orthorhombic InAgSr (Imm2) / DFT (r2SCAN) / ρ(300 K) 34.7 μΩ·cm
orthorhombic AlSc₅N₆ (Cmmm) / DFT (r2SCAN) (remark: doubtful) / lowest optical phonon frequency at Γ (imaginary shown as negative) -116.7 cm^-1
GaAlP2 (P-4m2), at 6 GPa / DFT-PBEsol / atomic volume 19.1 Å³/atom
trigonal Zr₄HfSe₁₀ (P3̄m1) / r²SCAN+rVV10 / atomic volume 25.5 Å³/atom
As4S5 (P21/m) / MACE-MPA-0+D3(BJ) (machine-learned potential) / ΔEf -0.19 eV per atom
trigonal K₂Rb₃CsAs₂ (P3m1), +2% uniaxial deformation along [0001] / DFT (r2SCAN) / computed band gap 0.30 eV
tetragonal Zn₂Sr₃Ba (P4mm), +1% uniaxial deformation along [001] / hybrid DFT (HSE06) / atomic volume 40.5 Å³/atom
rock-salt GaP (Fm3̄m) / DFT (LDA) / atomic volume 16.4 Å³/atom; vs expt.: GaP (F-43m): volume 20.24 Å³/atom (diffraction)